DFT results

HfSnO4 in Cmmm, orthorhombic | DFT (LDA) | calculated lowest direct band-gap energy E_dir 2.092 eV
K2InCl5 in C2 | r2SCAN+D4 | calculated lowest direct band-gap energy E_dir 4.338 eV
MgZn2O3 in Imm2, orthorhombic | optB86b-vdW | calculated lowest direct band-gap energy E_dir 1.499 eV; vs measured: MgZn2O3 (alloy, P63mc): band gap = 3.99 eV (film, optical transmission)
ordered ZnSe0.6Te0.4 in R3m, rhombohedral | DFT-PBEsol | calculated lowest direct band-gap energy E_dir 0.498 eV
ordered Rb0.5K0.5LiSe in P4mm, tetragonal, ε_biax = +3% in the (110) plane | hybrid DFT (HSE06) | calculated lowest direct band-gap energy E_dir 3.138 eV
LuZnPO in R-3m | DD-RSH-CAM | calculated lowest direct band-gap energy E_dir 2.070 eV
In6P5N in C222 | HISS | calculated lowest direct band-gap energy E_dir 1.125 eV
CsHTe in P2_1/m, monoclinic | r2SCAN0 | calculated lowest direct band-gap energy E_dir 4.272 eV
Li2BaI4 in C2/m, monoclinic | hybrid DFT (HSE06) (remark: doubtful: two programs disagree under PBEsol) | calculated lowest direct band-gap energy E_dir 5.051 eV
MoSnS4 in I-4, tetragonal, in the HfSnS4 lattice | hybrid DFT (HSE06) | calculated lowest direct band-gap energy E_dir 0.398 eV
zirconium disulphide in P2_1/m, monoclinic | HISS | calculated lowest direct band-gap energy E_dir 2.574 eV
Ra2AsI in R-3m, rhombohedral, ε_[11-20] = -1%, uniaxial | DD-r2SCANH | calculated lowest direct band-gap energy E_dir 2.420 eV